DFT results

FeNiCu2 [I-4m2] by HSE06 hybrid DFT → calculated VBM–CBM gap 0.0 eV
BSe [R-3m], at 2 GPa by r2SCAN+D4 → calculated VBM–CBM gap 1.8 eV
ordered Hf0.25Zr0.75O2 [P1], (001)-plane biaxial strain: +1.5% by HSE06@PBE → calculated VBM–CBM gap 5.7 eV
NaK3ZrSe2S2 [Cmm2] by r2SCAN meta-GGA → calculated VBM–CBM gap 3.1 eV
CaIrO3-type ZnGeO3 by HSE06 hybrid DFT → calculated VBM–CBM gap 3.5 eV
Sr2Cu2O5 [Pbam], -1% [001] uniaxial strain by HSE06 hybrid DFT (remark: doubtful) → calculated VBM–CBM gap 0.6 eV
CuAs2O6 [P-1], in the unit cell of CuV2O6 by LC-ωPBE → calculated VBM–CBM gap 8.3 eV
SeS [P1] by HSEsol → calculated VBM–CBM gap 2.5 eV
ScZrTaO6 [P4_2nm] by HSE06 hybrid DFT → calculated VBM–CBM gap 4.9 eV
Cu12Si5 [R32] by WC → calculated VBM–CBM gap 0.0 eV
ReTe2Cl12 [P-1] by DFT-LDA → calculated VBM–CBM gap 0.4 eV
Mg5SnS4Te2 [P3m1], in the unit cell of Mg5ZnS4Te2 by CAM-B3LYP → calculated VBM–CBM gap 4.3 eV
Cu4LiAl [C2/m] by HISS (remark: doubtful: it relaxed to a cell whose proportions differ from the given one's by over 8%) → calculated VBM–CBM gap 0.0 eV
chalcopyrite CdSiAs2, -2% [001] uniaxial strain by BLYP → calculated VBM–CBM gap 0.6 eV [experimental value: unstrained CdSiAs2 (I-42d): band gap = 1.6 eV]
ordered Ga0.5Al0.5Bi [Pmm2], (001)-plane biaxial strain: +3%, cell clamped out of plane by BEEF-vdW → calculated VBM–CBM gap 0.0 eV
PbSnO3 [C2/m] by r2SCAN+rVV10 (remark: doubtful: the k-points may have missed a band edge, or a crossing of bands) → calculated VBM–CBM gap 2.4 eV [experimental value: PbSnO3 (Fd-3m): band gap = 2.8 eV (powder, UV-vis diffuse reflectance)]
monoclinic AgCNS, (100)-plane biaxial strain: -1% by vdW-DF2 → calculated VBM–CBM gap 2.3 eV [experimental value: AgCNS (C2/c): band gap = 3.4 eV (powder, nanostructure, diffuse reflectance)]
RaMoF6 [R-3m], (11-20)-plane biaxial strain: -2% by r2SCAN meta-GGA → calculated VBM–CBM gap 0.6 eV
Nb2Co2GeGa [Pmc21] by DFT (PBEsol) → calculated VBM–CBM gap 0.0 eV
MnFe8Pt3Pd4 [P4mm], on the lattice of MnFe8Co3Pd4 by r2SCAN meta-GGA → calculated VBM–CBM gap 0.0 eV
MgMoN2 [P6_3/mmc] by HSE06 hybrid DFT → calculated VBM–CBM gap 1.2 eV
BaCaPb [Pnma], under 1 GPa by HSE06 hybrid DFT → calculated VBM–CBM gap 0.6 eV
Li2YbLuF8 [I-4] by HSE06 hybrid DFT (remark: 4f levels left out) → calculated VBM–CBM gap 10.2 eV
CsNbS2 [P-6m2] by HSE06 hybrid DFT → calculated VBM–CBM gap 0.6 eV